- CoNi [I41/amd, tetragonal], (213) face: DFT (r2SCAN) WF 4.58 eV
- LiCa3Mg5P5S [P3m1, trigonal]: G₀W₀@r²SCAN theoretical G₀W₀ quasiparticle gap to which the spectrum is aligned 2.57 eV, theoretical QP gap at the G0W0 level 2.57 eV
- ZnBeSe2 [R3m]: r²SCAN+rVV10 ρ 4.89 g/cm3, E_hull (compound itself excluded from the hull) 40 meV atom⁻¹, atomization energy per atom 3.59 eV/atom
- ScIr3B [Pm-3m]: DFT (r2SCAN) bulk modulus 257 GPa
- Al2CN [Pm, monoclinic]: DFT (r2SCAN) (remark: the magnetic order is undecided) net magnetization 0.15 μB per atom
- LaAsO [P21/m, monoclinic], (111) face: DFT (r2SCAN) γ_surf 0.61 J m⁻²
- ZnSi2PN5 [P21, monoclinic]: Boltzmann equation in r²SCAN wave-like tunneling fraction of the lattice thermal conductivity at room temperature from the Boltzmann transport equation with r2SCAN 0.94 %, anisotropy factor κ_lat(max)/κ_lat(min) at room temperature from the BTE with the r2SCAN meta-GGA 1.88, κ_lat along the lowest-conductivity axis (T = 300 K, BTE, r²SCAN) 22.50 W/m-K, average relative linewidth ⟨Γ/ω⟩ at room temperature from the r2SCAN phonon Boltzmann equation 0.53 %, direction-averaged lattice contribution to the thermal conductivity at room temperature from Boltzmann transport theory at the r2SCAN level 34.56 W/m-K, r2SCAN orientationally averaged lattice thermal conductivity κ_lat for 20 nm grains at room temperature 4 W/m-K
- Nb4WSi3 [I4/mcm, tetragonal]: DFT (r2SCAN) ρ 8.50 g/cm3, E_hull (compound itself excluded from the hull) -7 meV atom⁻¹, atomization energy per atom 6.59 eV/atom, density of states at the Fermi level 0.63 per eV per atom
- CuCo2P2N5 [Cmc21, orthorhombic]: r²SCAN+rVV10 net magnetization 0.00 μB per atom
- ScRu2Sb [Fm-3m], (111) surface: DFT (PBEsol) WF 3.13 eV
- Cs4Tl2Ti2O7 [P21/c, monoclinic], (101) face: DFT (r2SCAN) ionization energy 3.47 eV
- LaThSc2Sb4 [R-3m, rhombohedral]: DFT (r2SCAN) formation energy from the elements -1.21 eV/atom
- BeGa2O4 [I-42d, tetragonal], (101) face: DFT (r2SCAN) γ_surf 1.47 J m⁻²
- Na2Ga11O17 [R-3m, rhombohedral]: DFT (r2SCAN) lowest plasma energy ħω_p over all polarisations 1.91 eV, ratio of the two largest principal plasma energies (smaller/larger) 1, integrated solar absorptance A_sol of an optically flat surface 74 %, daylight transmittance at a film thickness of 10 nm 98 %, LSPR quality factor −ε′/ε″ (λ = 633 nm) 0.00, reflectance R at λ = 633 nm 2 %
- TiV2O7 [R-3, rhombohedral]: r²SCAN+U, of the electrons alone, at long wavelengths optical index n 2.200, n_max − n_min 0.001
- monazite-type CaSO4 [P21/c]: r²SCAN+rVV10, harmonic r2SCAN frequency of the lowest optical mode at Γ (negative values denote imaginary frequencies) 55 1/cm, highest zone-centre mode frequency from r²SCAN, neglecting LO–TO splitting 1195 1/cm, minimum r2SCAN phonon frequency at cell-doubling zone-boundary points (negative if imaginary) 26 1/cm, r2SCAN most negative phonon frequency (0 if no imaginary modes) 0 1/cm, maximum phonon energy ħω_max (r²SCAN) 1238 1/cm, ⟨ω_ph⟩ (r2SCAN) 485 1/cm [measured: CaSO4 (Cmcm): highest zone-centre phonon 1160 cm⁻¹ (Raman)]